danburite (CaSi₂B₂O₈), interstitial Cu atom; r2SCAN, against HSE06's band edges; EC − ED: 2.25 eV; deepest defect level measured from the nearest band edge: 2.25 eV; acceptor ionisation energy (EA − EV): 5.43 eV
C₄S₆(011) surface (P2₁/c); r2SCAN+rVV10; surface energy γ: 0.21 J m⁻²
ZnMn₇N₂ (P4/mmm); r2SCAN+rVV10 (remark: the magnetic order is undecided); magnetic moment: 1.15 Bohr magnetons per atom
ZnRhHo (Pnma); r2SCAN (remark: 4f moments left out); magnetic moment: 0.00 Bohr magnetons per atom
La₂Sr₂O₅ (Cmce); PBEsol; G: 48 GPa; Young's modulus: 125 GPa
PdTa₃ (Pm-3n); r2SCAN; G: 96 GPa; Young's modulus: 251 GPa
α-molybdenum monoboride; r2SCAN, at 300 K with vibrations; phonon-corrected volume V at room temperature from the r2SCAN meta-GGA: 10.38 Å³ per atom; vs experiment: volume = 10.23 Å³/atom (diffraction)
MnCeNa₂O₄ (I-4m2); r2SCAN+U; atomic volume: 12.8 Å³ per atom
V₃SeCl₇(0001) surface (P6₃mc); r2SCAN; surface energy γ: 0.03 J m⁻²
orthorhombic iron disulphide(110) surface, spin polarisation off; r2SCAN (remark: may be polar); surface energy γ: 1.46 J m⁻²
melilite-type Be₂La₂GeO₇; an estimate of Ce³⁺'s light (r2SCAN+U ΔSCF and a learned potential's force constants, scaled to measurement); estimated Ce³⁺ 5d→4f emission energy: 3.37 eV
GaZr₃C (Cmcm); r2SCAN (remark: −1.23 eV and −1.32 eV on other faces); H adsorption energy (r2SCAN): -0.79 eV
InLiTeSe (Cc); r2SCAN+rVV10; formation energy: -0.88 eV per atom
Zn₃K₄F₁₀(001) surface (I4/mmm); r2SCAN+rVV10; ionization potential: 5.56 eV
Zr3TiC4 (R-3m), (01-18) surface; r2SCAN; WF: 4.15 eV
Au₃Pd₂Ba(0001) surface (P6/mmm); RPBE; OH adsorption energy (RPBE): -0.32 eV